Simulation summary

[r2SCAN] Ti3Ir (space group Cmcm, no. 63): room-temperature resistivity = 34.3 micro-ohm cm
[PBEsol] W2Al (space group P63/mmc): c-axis resistivity–mean free path product = 9.554 10⁻¹⁶ Ω m²
[PBEsol] LiCuInAlSe4 (space group I-4): elastic stiffness constant C33 = 71.26 GPa, elastic stiffness constant C44 = 24.95 GPa, highest zone-center phonon frequency of the computed cell = 389.4 cm-1, excess enthalpy over a mechanical mixture of I-4 Cu2InAlSe4 and I-4 Li2InAlSe4 = 7.088 meV/atom, νH = 0.326, isotropic aggregate VP = 4.027 km s⁻¹
[SevenNet-0 (machine-learned potential)] scheelite-type CaZnF4: formation energy from the elements = -3.10 eV/atom
[PBEsol] ordered Hf0.5Ti0.5Ge2 (space group Amm2, no. 38): mean atomic volume = 16.6 Å³ per atom
[LDA] Sc2S2Se (space group Immm, no. 71) (remark: without LO-TO splitting): highest optical phonon frequency at Γ = 340 cm-1
[LDA] Zn2InNO2 (space group Cmc21): mean atomic volume = 12.6 Å³ per atom
[PBEsol] Ag2SiTe3 (space group P21/c, no. 14) (remark: doubtful): mean high-frequency relative permittivity = 13.50, n_avg (long-wavelength limit, mean over directions) = 3.675
[HSE06] YAgTiS4 (space group Imma, no. 74), constrained to the YAgHfS4 lattice: theoretical smallest valence-to-conduction band gap at the same k-point = 1.025 eV
[PBEsol] SrAl2Te4 (space group P4/nbm), -3% biaxial strain in the (110) plane: ΔE vs. the undeformed cell = 12.90 meV/atom, ⟨σ∥⟩ (tension positive) = -2.269 GPa
[optB88-vdW] C15 TaV2: lowest optical phonon frequency at Γ (imaginary shown as negative) = 148.0 cm-1
[WC] yttrium monoaluminate (space group R-3c, no. 167) (remark: doubtful: it includes the strain energy of another functional's geometry): formation energy from the elements = -3.40 eV/atom [experiment: YAlO3 (perovskite, Pnma): formation enthalpy = -1813.4 kJ/mol (298 K)]
[HSE06] Y2FeZnC (space group P4/mmm, no. 123), +1.2% [110] uniaxial strain: lowest optical phonon frequency at Γ (imaginary shown as negative) = 60.52 cm-1
[RPA@r2SCAN] ordered PbSe1.5S0.5 (space group Fmm2, no. 42) (remark: doubtful: the cell and its end members may not have kept one structure): excess enthalpy over a mechanical mixture of I4/mcm PbSe2 and I4/mcm PbS2 = 6.545 meV/atom
[PBEsol] CoPdCu2In (space group P3m1, no. 156) (remark: not the ground state; without LO-TO splitting): highest optical phonon frequency at Γ = 266 cm-1
[EAM (force field)] ZrNi6Al (space group P4/mmm, no. 123), at 8 GPa: mean atomic volume = 11.8 Å³ per atom
[PET-OMAD-S (machine-learned potential)] Ti2Pt2GeSn (space group R3m, no. 160): bulk modulus B0 = 150 GPa
[SevenNet-0 (machine-learned potential)] Hf2Ti2N4SO (space group Amm2, no. 38): mean atomic volume = 17.2 Å³ per atom
[SCAN] Pd2Ni3In3 (space group P-62m) (remark: doubtful: it includes the strain energy of another functional's geometry): formation energy from the elements = -0.14 eV/atom
[rVV10] Sr2SeI2 (space group P-3m1, no. 164): me* = 0.53 mₑ
[r2SCAN] silver gallium ditelluride (space group I-42d, no. 122), +3% (110) biaxial strain: theoretical smallest valence-to-conduction band gap at the same k-point = 0.616 eV [experiment: unstrained AgGaTe2 (I-42d): band gap = 1.32 eV]
[rSCAN] SiF3 (space group Fm-3m, no. 225) (remark: doubtful: it includes the strain energy of another functional's geometry): formation energy from the elements = -2.68 eV/atom
[SOGGA] YScAl4 (space group F-43m, no. 216) (remark: without LO-TO splitting): highest optical phonon frequency at Γ = 440 cm-1
[PET-OMat-S (machine-learned potential)] NaLi2LaP2 (space group P-3m1, no. 164): formation energy from the elements = -0.94 eV/atom